Calculated properties

[r2SCAN+rVV10] CaLaIr4Be4 [P4/mmm]: volume per atom = 16 Å^3/atom
[DFT (r2SCAN)] NdP [Fm-3m]: volume per atom = 26 Å^3/atom; vs lab value: volume = 24.72 Å³/atom (diffraction)
[r2SCAN+rVV10] CsSiPTe [Cc]: volume per atom = 35 Å^3/atom
[vdW-DF3-opt2] GeCl [P63/mmc]: volume per atom = 31 Å^3/atom
[DFT (PBEsol)] PrPd2Hg4Tl3 [I-4m2]: volume per atom = 24 Å^3/atom
[DFT (PBE)] B2 ZrPd [Pm-3m]: volume per atom = 19 Å^3/atom
[DFT (r2SCAN)] Ti2MoIr [Fm-3m]: volume per atom = 15 Å^3/atom
[r2SCAN+rVV10] Lu2Pd2Pb [P4/mbm]: volume per atom = 21 Å^3/atom; vs lab value: volume = 21.07 Å³/atom (diffraction)
[DFT (r2SCAN)] BeP [C2/m]: volume per atom = 15 Å^3/atom
[r2SCAN+rVV10] AgIn4 [P4/mcc]: volume per atom = 24 Å^3/atom
[DFT (r2SCAN)] NaBa2AgH6 [P4/mmm]: volume per atom = 15 Å^3/atom
[rev-vdW-DF2] TlIrCl6 [R-3m]: volume per atom = 30 Å^3/atom